Calculated properties

## Ru2PtAg in P3m1, at 8 GPa
AM05 results
density of states within about 0.4 eV of the Fermi level: 0.680 states/eV per atom

## ordered Hf₀.₅Ti₀.₅VO₄ in P2
RPBE results
volume: 12.3 Å³ per atom

## vacancy-ordered double perovskite cesium hexachlorostannate, at 0.5 GPa
r2SCAN meta-GGA results
lattice constant a: 10.35 Å
density: 3.576 g/cm³
mean distance to the nearest neighbour: 2.721 Å
shortest distance from Sn to its first shell of neighbours: 2.452 Å
longest distance from Sn to its first shell of neighbours: 2.452 Å
change in volume: -3.698 %
experiment: Cs2SnCl6 (Fm-3m) at ambient pressure: a = 10.355 Å (powder, diffraction)

## Nb₂TiVSe₈ in C2/m, ε_biax = +0.75% in the (001) plane
MACE-MPA-0 (machine-learned potential) results
volume: 21.7 Å³ per atom

## ordered Cd₀.₇₅Zn₀.₂₅S in P4̄3m
DFT (PBEsol) results
lowest optical phonon at the zone centre (negative if imaginary): 53.31 cm⁻¹

## ordered LiFeP₀.₅As₀.₅ in P4mm, ↑↓↑↓ spin stacking of (110) planes
LAK results
net moment: 0.00 μB per atom

## ZrSn2N4 in R3m
HSE06@PBE results
calculated smallest direct gap: 1.991 eV

## TiMoN₂ in P6₃/mmc, biaxially strained by +2% in the (0001) plane, cell otherwise fixed
r2SCAN meta-GGA results
density of states within about 0.2 eV of the Fermi level: 0.610 states/eV per atom

## Ca₂AlTaO₆ in I4/m, at 4 GPa
HSE06@PBE results
calculated smallest direct gap: 6.082 eV

## trigonal selenium in P3₁21
PET-OMat-S (machine-learned potential) results
shear modulus (Hill average): 5.48 GPa
Young's modulus (Hill average): 13.32 GPa
elastic constant C11: 6.96 GPa
elastic constant C12: 2.75 GPa
elastic constant C13: 4.48 GPa
elastic constant C33: 59.45 GPa
experiment: shear modulus = 6.46 GPa (gray), Young's modulus = 23.4 GPa (trigonal, isotropic value calculated from elastic data), C11 = 18.7 GPa (hexagonal, single crystal, 300 K), C12 = 7.1 GPa (hexagonal, single crystal, 300 K), C13 = 26.2 GPa (hexagonal, single crystal, 300 K), C33 = 74.1 GPa

## h-tungsten trioxide in P6/mmm
HSE06@PBE results
calculated smallest direct gap: 2.934 eV
experiment: WO3 (P21/c): smallest direct gap = 3.5 eV (direct optical gap, photoelectrochemical)

## Pd3Nb2Se8 in Pbam, -1.2% biaxial strain in the (010) plane
MACE-MPA-0+D3(BJ) (machine-learned potential) results
volume: 21.7 Å³ per atom